Simulation summary

* scandium(III) selenide (Fddd, #70), uniaxial strain ∥ [001]: +3%, transverse dimensions constant: r2SCAN (remark: doubtful) electron effective mass m* 0.48 m₀
* fluorite-type iron disilicide: LDA mean density of states in a window of roughly ±0.2 eV centred on EF 0.845 states/eV per atom, mean Fermi velocity ⟨vF⟩ 4.185 10⁵ m/s, energy difference ΔE with respect to the Cmce phase 182.5 meV/atom
* Ca2Al3Ga5 (Amm2, #38): r2SCAN+SOC mean density of states in a window of roughly ±0.2 eV centred on EF 0.217 states/eV per atom, relative energy vs. C222 ordering 65.97 meV/atom
* C10H8N2S2 (P21/c), at 6 GPa: MGGAC directionally averaged hole effective mass (harmonic mean) 1.177 m₀
* FeInO4 (P2_1/c, #14): MACE-MPA-0 (machine-learned potential) V/N 11.8 Å^3/atom
* TiFeSn (P6_3/mmc, #194): PET-OMat-S (machine-learned potential) (remark: without LO-TO splitting) ω_max(Γ) 274 cm⁻¹
* In2SnSe (Amm2, #38): r2SCAN relative energy vs. I-42d ordering 56.98 meV/atom
* In4GaP4Bi (R3m, #160), (0001) biaxial strain, ε = -3%: r2SCAN V/N 25.9 Å^3/atom
* half-Heusler NiMnSb (F-43m, #216), (001) biaxial strain, ε = +0.75%: PBEsol calculated density 7.873 g/cm3, mean distance to the closest neighbouring atom 2.526 Å, shortest bond length from Ni to its first coordination sphere 2.526 Å, distance from Ni to its farthest first-shell neighbor 2.526 Å, ε⊥ (normal to the (001) plane) -0.736 %; vs experiment: unstrained NiMnSb (C1_b half-Heusler, F-43m): density = 7530 kg/m³
* LiZrPdGa (P-43m), on the lattice of LiZrPdAl: mBEEF mean density of states in a window of roughly ±0.4 eV centred on EF 0.266 states/eV per atom
* C4H5NO4S (P-1, #2), (001) biaxial strain, ε = +1.5%: rVV10 V/N 10.1 Å^3/atom; vs experiment: unstrained C4H5NO4S (P-1): volume = 10.29 Å³/atom (150 K, diffraction)
* 1T-Li2NiO2, spiral magnetic structure, 120° turn angle: PBEsol total magnetic moment per atom 0.00 Bohr magnetons per atom
* BaSrCd2 (R3m, #160): PBEsol ΘD (elastic) 130.6 K
* Al3Ga3S6TeSe2 (Cm, #8), (001) plane strained biaxially by +3%, remaining dimensions unchanged: PET-OMAD-S (machine-learned potential) total energy per atom referenced to zero strain 10.37 meV/atom, average in-plane stress (σxx + σyy)/2 (tensile > 0) 2.235 GPa
* InRuO3 (Pnma, #62): PBEsol formation energy per atom -1.17 eV atom⁻¹
* Mg3NbIr4 (Cmmm): r2SCAN calculated density 12.84 g/cm3, mean distance to the closest neighbouring atom 2.682 Å
* TiRuIr2 (P4/mmm, #123): PBEsol ΘD (elastic) 442.4 K
* Cd3MnS2Se2 (R-3m): r2SCAN (remark: doubtful: it includes the strain energy of another functional's geometry) formation energy per atom -0.73 eV atom⁻¹
* Hf2TeSe (P-6m2): SevenNet-l3i5 (machine-learned potential) (remark: without LO-TO splitting) ω_max(Γ) 199 cm⁻¹
* CoPd5 (R32, #155): r2SCAN total magnetic moment per atom 0.62 Bohr magnetons per atom
* MnCo2In (Fm-3m, #225): HSE06 (remark: doubtful) V/N 15.5 Å^3/atom
* SrSnF6 (R-3m, #166): HSE06 (remark: doubtful: it includes the strain energy of another functional's geometry) formation energy per atom -3.15 eV atom⁻¹
* CrSn2 (Fddd, #70): r2SCAN mean density of states in a window of roughly ±0.4 eV centred on EF 0.700 states/eV per atom
* SiSn (Cm, #8), (001) biaxial strain, ε = -1%: r2SCAN total energy per atom referenced to zero strain 2.401 meV/atom, average in-plane stress (σxx + σyy)/2 (tensile > 0) -1.288 GPa
* Cr3Fe (Cmcm, #63), (001) biaxial strain, ε = -0.8%: MVS (remark: doubtful) total magnetic moment per atom 0.67 Bohr magnetons per atom
* NiCo6Ge (P-6m2, #187), (0001) biaxial strain, ε = +0.75%: PBEsol total magnetic moment per atom 1.16 Bohr magnetons per atom
* W4AuGeC2 (P-6m2), on the lattice of Cr4AuGeC2: PBEsol+SOC mean density of states in a window of roughly ±0.2 eV centred on EF 0.550 states/eV per atom
* Sr3V2O8 (R-3m): DD-PBE0 calculated band gap Eg 6.24 eV; vs experiment: band gap = 3.45 eV (powder, 295 K, UV-visible diffuse reflectance)
* Cu2ZnGeS2Te2 (C2, #5), (001) biaxial strain, ε = +2.4%: HSE06 V/N 23.4 Å^3/atom
* InGaP2 (R3m, #160), R3m ordered phase, 25% dissimilar pairs: r2SCAN V/N 22.9 Å^3/atom
* In5Ga3As8 (Pmm2, #25): M11 calculated minimum direct band gap 4.145 eV
* Pb2GeI6 (R-3m): MGGAC electron effective mass m* 0.49 m₀